Calculated properties

Within PBEsol, hexagonal BaSe3V in P6_3/mmc (FM ordering) is found to have a net magnetic moment of 0.16 μB/atom.
Within PBE+D3(BJ), trigonal S4Se2Ti2V in P3m1 (-1% (0001) biaxial strain) is found to have a net magnetic moment of 0.10 μB/atom.
orthorhombic MnVZr in Imma (lattice fixed to that of ZrNbMn) was studied in PBE (remark: doubtful), where its net magnetic moment equals 0.11 μB/atom.
Y2Cr2Al2O9 in Pbam was studied in PBE+U, where its net magnetic moment equals 0.00 μB/atom.
orthorhombic BaO2SV in Pmm2 was studied in PBE, where its net magnetic moment equals 0.19 μB/atom.
cubic DyFe4Lu in F-43m (-2.4% (001) biaxial strain) was studied in PBEsol, where its net magnetic moment equals 0.09 μB/atom.
Within PBE, orthorhombic O4TiV in Pnc2 is found to have a net magnetic moment of 0.17 μB/atom.
Within PBE+D3(BJ), tetragonal perovskite O3PbV (FM ordering) is found to have a net magnetic moment of 0.20 μB/atom.
hexagonal FeNi in P-6m2 was studied in PBEsol, where its net magnetic moment equals 1.56 μB/atom. Measurements on Fe0.5Ni0.5 (alloy, Fm-3m) find a saturation moment per atom of 1.65 μB (magnetisation).
rutile-type F2Fe was studied in MS2, where its net magnetic moment equals 0.00 μB/atom. Experimentally, F2Fe (amorphous) has a saturation moment per atom of 1.3 μB (film, approximate; saturated at high field, below 21 K, magnetization).
Within PBE, monoclinic CdMnSeTe in Cm is found to have a net magnetic moment of 0.00 μB/atom.
Within PBE, FeNi5 in P-3m1 (at 6 GPa) (remark: doubtful) is found to have a net magnetic moment of 0.94 μB/atom.
Within PBE, monoclinic MnNiSb6 in C2/m is found to have a net magnetic moment of 0.00 μB/atom.
Within r2SCAN, CrVMoO7 in P-1 is found to have a net magnetic moment of 0.30 μB/atom.
Within PBE, trigonal CrMnSTe in P3m1 is found to have a net magnetic moment of 0.23 μB/atom.
Within r2SCAN, cubic Fe3NPd in Pm-3m is found to have a net magnetic moment of 1.76 μB/atom.
Within PBEsol, KBaFe4As4 in C2/m (+2.25% biaxial strain in the (100) plane, other dimensions held) is found to have a net magnetic moment of 0.15 μB/atom.
Within r2SCAN, monoclinic NaS2V in C2/m (+4.5% (001) biaxial strain) is found to have a net magnetic moment of 0.00 μB/atom.
B2 PtMn in Pm-3m was studied in r2SCAN (remark: not the ground state), where its net magnetic moment equals 2.28 μB/atom.
trigonal O7Rb2Sb2V2 in P-3m1 was studied in PBE+U, where its net magnetic moment equals 0.00 μB/atom.
Within r2SCAN, tetragonal FeRuV2 in P4/mmm is found to have a net magnetic moment of 0.31 μB/atom.
Within PBE, Fe5NiO8 in R-3m (-0.75% biaxial strain in the (10-10) plane) (remark: not the ground state; doubtful) is found to have a net magnetic moment of 0.71 μB/atom.
Within r2SCAN, rhombohedral Fe2LaLuO6 in R32 is found to have a net magnetic moment of 0.86 μB/atom.
Within PBEsol, MnNi3 in P-6m2 is found to have a net magnetic moment of 0.40 μB/atom. Experimentally, MnNi3 (Cu3Au type, Pm-3m) has a saturation moment per atom of 1.1 μB (0 K, ordered).
CuCoPtNi in Pmmm (-0.75% biaxial strain in the (100) plane) was studied in LDA, where its net magnetic moment equals 0.61 μB/atom.
rhombohedral S2TaV in R-3m was studied in LDA (remark: doubtful), where its net magnetic moment equals 0.00 μB/atom.
tetragonal Al8Fe4Y in I4/mmm was studied in PBE, where its net magnetic moment equals 0.44 μB/atom.
PbMnCl6 in Pmma was studied in optB88-vdW, where its net magnetic moment equals 0.49 μB/atom.
tetragonal CuN2RbY in P-4m2 was studied in LDA, where its net magnetic moment equals 0.05 μB/atom.
Within PBE, tetragonal CdCoO3 in P4/mmm (pressurized to 4 GPa) is found to have a net magnetic moment of 0.46 μB/atom.
Within PBE, grattarolaite (Fe3O7P) in R3m (+2.4% (0001) biaxial strain) (remark: not the ground state) is found to have a net magnetic moment of 1.36 μB/atom.
orthorhombic Fe2Ge2Ru3Si in Pbam was studied in PBE, where its net magnetic moment equals 0.00 μB/atom.